formula & space group & system & method & remark & result & experiment \\
\hline
CsH$_{2}$N & Cm & ε$_{biax}$ = +1% in the (100) plane & DD-PBE0 & - & computed lowest direct bandgap 4.959 eV & - \\
Pt$_{2}$Mo & Immm & ε = -3% along [010], all other strain components zero & PET-OMAD-S (machine-learned potential) & - & total energy per atom referenced to zero strain 18.62 meV/atom; uniaxial stress (tension positive) -13.79 GPa & - \\
Ga$_{3}$InP$_{4}$ & P3m1 & ε$_{biax}$ = -2.4% in the (10$\bar{1}$0) plane & r²SCAN0 & - & average volume per atom 20.6 Å³ per atom & - \\
AuCdCuZn & F-43m & - & LDA & - & N(E) within ~0.2 eV of E$_{F}$ 0.250 states/eV per atom; ⟨v$_{F}$⟩ 13.70 10⁵ m/s & - \\
GaInPSb & Pmm2 & - & HSE06 & - & average volume per atom 27.1 Å³ per atom & - \\
Zn$_{2}$CdMgSe$_{2}$S$_{2}$ & C2 & ε$_{biax}$ = -2.25% in the (001) plane & r2SCAN & without LO-TO splitting & highest-frequency Γ mode without LO–TO splitting 371 cm-1 & - \\
Cs2GeF2Cl4 & I4/mmm & - & r2SCAN & - & average volume per atom 28.4 Å³ per atom & - \\
ThSrBr$_{6}$ & R$\bar{3}$ & - & r2SCAN & doubtful & direction-averaged hole mass m$_{h}$ (harmonic mean) 3.180 m_0 & - \\
KHCl2 & I4/mcm & - & LDA & - & formation energy from the elements -1.49 eV/atom & - \\
MoCdSr$_{2}$O$_{6}$ & I4/m & - & PBEsol & - & formation energy from the elements -2.34 eV/atom & - \\
PtCo$_{2}$Ti & Cmmm & - & r2SCAN & doubtful & magnetization M 0.46 μ_B/atom & - \\
RuIr$_{2}$Ba & R3m & - & PBEsol & - & average volume per atom 23.5 Å³ per atom & - \\
Ga$_{2}$NiO$_{4}$ & P$\bar{3}$m1 & - & r²SCAN+rVV10 & - & formation energy from the elements -1.78 eV/atom & - \\
AgRbS & P6$_{3}$/mmc & - & GAM & doubtful & mean high-frequency relative permittivity 6.066; directionally averaged long-wavelength refractive index 2.463 & - \\
SbGeSi$_{6}$ & R3 & - & r2SCAN & - & ρ$_{ab}$ (phonon-limited, 300 K) 69.13 μΩ·cm; c-axis resistivity due to electron-phonon scattering at 300 K 67.81 μΩ·cm; e-ph coupling constant 0.750; electronic MFP λ$_{e}$ (T = 300 K) 3.882 nm & - \\
In$_{2}$AsPSe$_{6}$Te$_{2}$ & P1 & - & PET-OMat-S (machine-learned potential) & without LO-TO splitting & highest-frequency Γ mode without LO–TO splitting 389 cm-1 & - \\
Mg$_{6}$NPBi$_{2}$ & Fm$\bar{3}$m & - & r2SCAN & - & formation energy from the elements -0.57 eV/atom & - \\
HBr phase III & - & at 0.5 gigapascals & HSE06+D3 & - & computed lowest direct bandgap 6.005 eV & - \\
Bi$_{2}$SrS$_{4}$ & Cmcm & - & LDA & doubtful & direction-averaged hole mass m$_{h}$ (harmonic mean) 0.346 m_0 & - \\
GaSbSeTe$_{2}$ & C2/m & - & r²SCAN+D3(BJ) & doubtful: the gap is so narrow that the bands may be crossed or inverted & computed lowest direct bandgap 0.540 eV & - \\
Si$_{6}$GeCSn$_{4}$ & C2 & - & PET-MAD-S 1.6 (machine-learned potential) & - & wavenumber of the lowest-lying optical phonon at the Brillouin zone centre (negative if imaginary) 80.16 cm-1 & - \\
rhombohedral NaN$_{3}$ & - & - & LDA & - & formation energy from the elements -0.32 eV/atom & formation enthalpy 21.71 kJ/mol (298 K) \\
IrGe & P63/mmc & - & PBEsol & - & average volume per atom 16.0 Å³ per atom & IrGe (Pnma): volume 15.37 Å³/atom (diffraction) \\
GaFeMn$_{2}$ & P4/mmm & - & AM05 & - & formation energy from the elements -0.05 eV/atom & - \\
Li$_{2}$O & Fm$\bar{3}$m & uniaxial strain ∥ [001]: +4.5% & r2SCAN & - & calculated density 1.998 g/cm³; mean nearest-neighbour distance 2.006 Å; shortest bond length from Li to its first coordination sphere 2.006 Å; first-shell Li bond distance (max.) 2.006 Å; average transverse strain -0.295 % & unstrained Li2O (CaF2 type, Fm-3m): density 2.013 g/cm³ \\
BiFeLa$_{3}$ & R3m & ε$_{biax}$ = -1% in the (0001) plane & PBEsol & - & average volume per atom 27.6 Å³ per atom & - \\
LaAlSeS & Pm & +0.8% biaxial strain in the (001) plane & r2SCAN & - & average volume per atom 24.2 Å³ per atom & - \\
YInN2 & I41/amd & on the lattice of ScInN2 & HSE06 & - & computed lowest direct bandgap 3.170 eV & - \\
NbTaHf$_{2}$Ge$_{2}$ & Immm & - & mBEEF & - & average volume per atom 17.7 Å³ per atom & - \\
Zn$_{3}$CdMgTe$_{5}$ & R3m & - & HSE06 & - & average volume per atom 31.2 Å³ per atom & - \\
Pd2CuSn4 & R-3m & +3.6% shear strain between [0001] and [1-100] & HSEsol & - & computed electronic band gap 0.00 eV & - \\
ZnInPt$_{2}$ & Pmmm & - & PBEsol & - & wavenumber of the lowest-lying optical phonon at the Brillouin zone centre (negative if imaginary) 67.14 cm-1; e-ph coupling constant 0.233; electronic MFP λ$_{e}$ (T = 300 K) 25.22 nm & - \\